Calculated properties

compound, symmetry, system, functional, remark, result, experiment
trigonal Mo2SSe3, "P3m1, #156", -, r²SCANh, -, calculated largest gap near EF 1.362 eV; calculated HOMO-LUMO gap 1.362 eV, -
GeSi3O8, Cmmm, "neutral O vacancy (site 2 of 3), 24-atom cell", HSE06, -, calculated largest gap near EF 4.325 eV; calculated HOMO-LUMO gap 4.325 eV, -
1T-titanium disulfide, -, under +1% of biaxial strain in the (0001) plane, HSE06, -, calculated largest gap near EF 0.591 eV; calculated HOMO-LUMO gap 0.591 eV, "unstrained TiS2 (CdI2 type, P-3m1): band gap 0.3 eV (single crystal)"
tetragonal In2PAs, "I-42d, #122", -, PBE, -, calculated largest gap near EF 0.330 eV; calculated HOMO-LUMO gap 0.330 eV, -
orthorhombic FeNiF4, "Cmmm, #65", "neutral H in an interstitial position (H(i)), 24-atom cell", PBEsol, "doubtful: the moment doesn't fit the electron count, so bands are partly filled on this k-mesh", calculated largest gap near EF 0.593 eV; calculated HOMO-LUMO gap 0.000 eV, -
BiSbTe3, -, "Mn substituting for Bi in a sheet, 1 in 4", HSEsol, -, calculated largest gap near EF 0.887 eV; calculated HOMO-LUMO gap 0.059 eV; cell spin magnetic moment 4 Bohr magnetons; largest local magnetic moment (spin contribution) 4.197 Bohr magnetons, -
orthorhombic ZnO (zinc oxide), "Imm2, #44", under -4.5% of biaxial strain in the (110) plane, PBE0@PBE, -, calculated largest gap near EF 3.174 eV; calculated HOMO-LUMO gap 3.174 eV, unstrained ZnO (P63mc): band gap 3.2 eV (300 K)
cubic NaLi3S2, "Fd-3m, #227", -, optB88-vdW, -, calculated largest gap near EF 3.436 eV; calculated HOMO-LUMO gap 3.436 eV, -
monoclinic In2YAlN4, "Pm, #6", "Pb incorporated on the Y sublattice (Pb(Y)), 1 in 4", r2SCAN, -, calculated largest gap near EF 0.991 eV; calculated HOMO-LUMO gap 0.000 eV, -
InAlSb2, P-4m2, -, PBE, -, calculated largest gap near EF 0.549 eV; calculated HOMO-LUMO gap 0.549 eV, -
tetragonal SnSi11, "P-4m2, #115", -, PW91, -, calculated largest gap near EF 0.278 eV; calculated HOMO-LUMO gap 0.278 eV, -
ZrNCl, R-3m, "neutral Zr vacancy, 24-atom cell", SCAN, -, calculated largest gap near EF 0.942 eV; calculated HOMO-LUMO gap 0.406 eV, undoped ZrNCl (R-3m): band gap 3.0 eV
orthorhombic LiHS (lithium hydrosulfide), "Pmc21, #26", -, vdW-DF, -, calculated largest gap near EF 3.622 eV; calculated HOMO-LUMO gap 3.622 eV, -
cubic lanthanum oxide, "Ia-3, #206", "Y incorporated on the La sublattice (Y(La)) (site 2 of 2), 1 in 16", HSE06+D3(BJ), -, calculated largest gap near EF 4.845 eV; calculated HOMO-LUMO gap 4.845 eV, "La2O3 (C-form, Ia-3): optical gap 5.6 eV (film, onset of strong absorption, UV absorption edge)"
monoclinic Cd5SeTe4, "Cm, #8", "neutral vacancy on the Cd sublattice (V(Cd)) (site 3 of 5), 30-atom cell", LDA, -, calculated largest gap near EF 0.772 eV; calculated HOMO-LUMO gap 0.000 eV, "undoped Cd5SeTe4 (alloy, F-43m): band gap 1.43 eV (photoluminescence)"
α-quartz silica, -, -, PBEsol, -, calculated largest gap near EF 5.614 eV; calculated HOMO-LUMO gap 5.614 eV, "band gap 9.0 eV (quartz, approximate)"
trigonal CdZn3O4, "P3m1, #156", -, revPBE+D3(BJ), -, calculated largest gap near EF 0.369 eV; calculated HOMO-LUMO gap 0.369 eV, "CdZn3O4 (alloy, P63mc): band gap 2.46 eV (film, near-band-edge luminescence)"
monoclinic Si7Ge, "Cm, #8", -, GFN1-xTB (tight binding), -, calculated largest gap near EF 0.340 eV; calculated HOMO-LUMO gap 0.340 eV, -
Cs2AgBiCl6 double perovskite, Fm-3m, "Si substituting for Bi, 1 in 4", HSEsol, -, calculated largest gap near EF 2.613 eV; calculated HOMO-LUMO gap 0.000 eV; cell spin magnetic moment 0.992 Bohr magnetons; largest local magnetic moment (spin contribution) 0.262 Bohr magnetons, "undoped Cs2AgBiCl6 (elpasolite (double perovskite), Fm-3m): band gap 2.77 eV (powder, indirect)"
LiGeTaO5, C2/c, -, LAK, -, calculated largest gap near EF 4.562 eV; calculated HOMO-LUMO gap 4.562 eV, -
monoclinic BaCuB2O5, "C2, #5", -, optB88-vdW, -, calculated largest gap near EF 2.451 eV; calculated HOMO-LUMO gap 0.590 eV, -
orthorhombic PbGeO4, "Cmmm, #65", "neutral vacancy on the O sublattice (V(O)) (3-fold site), 24-atom cell", r²SCAN0, -, calculated largest gap near EF 1.620 eV; calculated HOMO-LUMO gap 1.620 eV, -
rhombohedral Pb5S3SeTe, "R3m, #160", "In incorporated on the Pb sublattice (In(Pb)) (site 1 of 5), 1 in 20", PBEsol, -, calculated largest gap near EF 0.229 eV; calculated HOMO-LUMO gap 0.000 eV, -
rhombohedral InGaZnO4 (IGZO), "R3m, #160", "neutral In antisite on the Ga site (In(Ga)), 28-atom cell", PBEsol, -, calculated largest gap near EF 1.090 eV; calculated HOMO-LUMO gap 1.090 eV, "undoped InGaZnO4 (R-3m): band gap 3.27 eV (powder, optical gap)"
W2S3Se, P3m1, "neutral Se-on-S antisite (site 2 of 3), 24-atom cell", PBE+D3(BJ), -, calculated largest gap near EF 0.825 eV; calculated HOMO-LUMO gap 0.825 eV, -
rhombohedral Al4P3Sb, "R3m, #160", "Ge incorporated on the P sublattice (Ge(P)) (site 1 of 3), 1 in 12", HSE06, -, calculated largest gap near EF 0.350 eV; calculated HOMO-LUMO gap 0.000 eV; largest local magnetic moment (spin contribution) 0.130 Bohr magnetons, -
monoclinic CsAsSe2, "P21/c, #14", "neutral vacancy on the As sublattice (V(As)) (site 1 of 2), 32-atom cell", PBEsol, -, calculated largest gap near EF 0.729 eV; calculated HOMO-LUMO gap 0.000 eV, -
trigonal HfSnSSe3, "P3m1, #156", -, r²SCAN+D3(BJ), -, calculated largest gap near EF 0.632 eV; calculated HOMO-LUMO gap 0.632 eV, -
beta-silicon nitride, -, "O incorporated on the N sublattice (O(N)) (site 2 of 2), 1 in 16", PBE, -, calculated largest gap near EF 3.949 eV; calculated HOMO-LUMO gap 0.000 eV, undoped Si3N4 (amorphous): band gap 5.0 eV (stoichiometric)
monoclinic Cd3Ga2SnO8, "Cm, #8", -, LAK, -, calculated largest gap near EF 1.143 eV; calculated HOMO-LUMO gap 1.143 eV, -
triclinic CaFeP2O7, "P-1, #2", "neutral Ca antisite on the Fe site (Ca(Fe)), 44-atom cell", HSE06, doubtful, calculated largest gap near EF 3.822 eV, -
2H-tungsten diselenide, -, "neutral W antisite on the Se site (W(Se)), 24-atom cell", B3LYP, -, calculated largest gap near EF 0.648 eV; calculated HOMO-LUMO gap 0.000 eV, "undoped WSe2 (layer-type, P63/mmc): band gap 1.2 eV"